Calculated properties

Rb2MnI6 (Fm-3m) by GGA-PBEsol -> volume per atom 38 Å^3/atom
Rh2ZnPdBi8 (I4/mmm) by DFT-LDA (remark: doubtful: it includes the strain energy of another functional's geometry) -> E_form -0.1 eV per atom
LaCu2BiO2Te2 (P4mm), neutral Te_Cu center, pure-element reservoirs, 32-atom supercell by HSE (remark: doubtful: it includes the strain energy of another functional's geometry) -> energy of formation 2.5 eV
FeNiGe4 (Cmmm) by GGA-PBEsol -> magnetization M 0.1 μB per atom
CaMgGa2Al(100) slab (I-4m2), film thickness 8.5 Å by r²SCAN -> E_surf 1.0 J/m^2
Sc2CS(11-20) slab (P6_3/mmc), film thickness 6.8 Å by rev-vdW-DF2 -> conduction band minimum below the vacuum level 3.4 eV
Ga4SnSb2Te (I-42m), Se substituting for Te, 1 in 4 by BEEF-vdW -> substitution energy -0.2 eV
HfSn2SiO8 (Immm) by GGA-PBEsol (remark: without LO-TO splitting) -> highest optical phonon frequency at Γ 823 cm-1
CoO2, 2D form by r²SCAN -> length of lattice vector a 2.776 Å, out-of-plane distance between the outermost atoms 1.863 Å
ordered Ta0.5Nb0.5As0.125P0.875 (Cm), neutral Ta_Nb center (site 3 of 4), pure-element reservoirs, 32-atom supercell by HSE (remark: doubtful: it includes the strain energy of another functional's geometry) -> energy of formation 0.2 eV
KMnF4 (P2_1/c) by PBEsol+U -> maximum local spin moment 3.841 μB [measured: ordered moment 3.06 μB (for Mn, low temperature, neutron diffraction)]
Sr3RhN3 (P63/m), (0001) surface, 5.3 Å film by GGA-PBEsol -> mean density of states in a window of roughly ±0.2 eV centred on E_F 1.246 states/eV per atom
Zr4Se7S (R3m) by DFT-LDA (remark: doubtful: it includes the strain energy of another functional's geometry) -> mixing energy relative to ZrS2 and ZrSe2 in the Fd-3m structure -0.151 meV atom⁻¹
CuI2Br(110) slab (P2_1/m), film thickness 11.2 Å by PBEsol+D3 (remark: doubtful: a missing or small moment may come from starting with too little spin, or none) -> workfunction 6.1 eV
Rb2CrCl4 (I4/mmm), (001) surface, 7.9 Å film by GGA-PBEsol -> workfunction 2.6 eV
Li4Sr4BiSb3 (I4mm) by GGA-PBEsol -> polycrystalline shear wave velocity 2.257 km/s, Debye characteristic temperature from elastic data 246.8 K
YRuSn2 (Cmcm), (001) surface, 3.7 Å film by PBEsol+DMFT -> largest paramagnetic-state d-shell local moment at long times 0.206 μB, largest instantaneous d-shell magnetic moment 1.509 μB, mass enhancement m*/m 1.106
LiTl2FeF6 (Fm-3m), neutral V_Fe center, 40-atom supercell by GGA-PBEsol -> net spin magnetic moment per cell 14 μB, maximum local spin moment 3.990 μB
CaCu9Cd2, film with its surfaces parallel to the (100) planes, thickness ~8 Å, Zn replacing the outermost Cd atoms by GGA-PBEsol -> average nearest-neighbour interatomic distance 2.483 Å, out-of-plane distance between the outermost atoms 6.939 Å, nearest-neighbour distance from a substitution site to the rest of the slab 2.597 Å
ordered HgSi0.5Ge0.5O3 (R-3) by r²SCAN -> lowest photon energy hν with α ≥ 10 μm⁻¹ 3.471 eV, optical reflectance for 589 nm light 16.55 %, refractive index at 589 nm 2.372, extinction coefficient at 589 nm 0.004, refractive index at 193 nm 2.008, extinction coefficient at 193 nm 0.628
Nb3WC4 (R-3m) by HSE -> theoretical energy band gap 0.0 eV
Ti3AgTe6 (R-3) by GGA-PBEsol -> bulk elastic modulus 43 GPa
IrGe4 (P3_121), Sb_Ir center, 1/6 substitution by DFT-LDA -> mean density of states in a window of roughly ±0.4 eV centred on E_F 0.302 states/eV per atom
Pt7Ga2Sn (I4/mmm) by PET-MAD-S 1.6 (machine-learned potential) -> volume per atom 16 Å^3/atom
Co3Ni(100) slab (Pmmn), film thickness 6.0 Å by MACE-MPA-0 (machine-learned potential) -> E_surf 2.1 J/m^2
TiMo11(010) slab (Cmmm), film thickness 13.2 Å by HSE -> mean density of states in a window of roughly ±0.2 eV centred on E_F 0.530 states/eV per atom
Tc2P3 (C2/m), neutral P vacancy (site 3 of 3), 30-atom cell by GGA-PBEsol -> mean density of states in a window of roughly ±0.4 eV centred on E_F 0.418 states/eV per atom
Ti4TaRu3Al2(110) slab (P4mm), film thickness 6.4 Å by GGA-PBEsol -> workfunction 4.5 eV
alpha-V2O5 (Pmmn), H_O center (1-fold site), 1/20 substitution by HSE (remark: doubtful: the run may have ended in a false, metastable or unconverged electronic or spin state) -> theoretical widest band gap in the vicinity of the Fermi level 2.429 eV, theoretical occupied-unoccupied gap 0.000 eV, net spin magnetic moment per cell 0.500 μB, maximum local spin moment 0.326 μB [measured: undoped V2O5 (orthorhombic Pmmn): optical gap 2.11 eV (powder, 300 K, UV-vis diffuse reflectance)]
ilmenite-type ZnGeO3 (R-3), Nb substituting for Ge, 1 in 8 by GGA-PBEsol -> theoretical widest band gap in the vicinity of the Fermi level 2.382 eV, theoretical occupied-unoccupied gap 0.000 eV
Sc3Pd2Al3Si (P31m), Au_Pd center, 1/12 substitution by PBEsol+DMFT -> largest paramagnetic-state d-shell local moment at long times 0.019 μB, largest instantaneous d-shell magnetic moment 0.749 μB
CaIrO3, film with its surfaces parallel to the (001) planes, thickness ~10 Å, Se replacing the outermost O atoms by HSE (remark: doubtful) -> conduction band minimum below the vacuum level 4.3 eV